Calculated properties

- ordered InSb0.5As0.5 [P-4m2, #115]: r2SCAN meta-GGA (remark: without LO-TO splitting) top zone-centre optical mode 197 cm-1
- NbRh2Cu [P4/mmm]: HSE06 hybrid DFT (remark: without LO-TO splitting) top zone-centre optical mode 235 cm-1
- BeZn4S4Te [R3m, #160], ε_[11-20] = -1.2%, uniaxial: PET-MAD-S 1.6 (machine-learned potential) (remark: without LO-TO splitting) top zone-centre optical mode 612 cm-1
- Ni3In [P63/mmc], -1.6% uniaxial strain along [1-100]: PET-OMat-S (machine-learned potential) (remark: without LO-TO splitting) top zone-centre optical mode 261 cm-1
- beta-V2O5 [P21/m, #11], +2.4% biaxial strain in (001), no Poisson relaxation: PET-OMAD-S+D3(BJ) (machine-learned potential) (remark: without LO-TO splitting) top zone-centre optical mode 1072 cm-1; vs measured: unstrained V2O5 (P21/m): highest zone-centre phonon 1017 cm⁻¹ (powder, Raman spectroscopy)
- W3NbSi8 [P4/mmm]: DFT (PBEsol) (remark: without LO-TO splitting) top zone-centre optical mode 440 cm-1
- In4GaBAs6 [C222]: DFT (PBEsol) (remark: without LO-TO splitting) top zone-centre optical mode 497 cm-1
- Co3ZnAl2 [P4/mmm, #123]: PET-OMat-S (machine-learned potential) (remark: without LO-TO splitting) top zone-centre optical mode 385 cm-1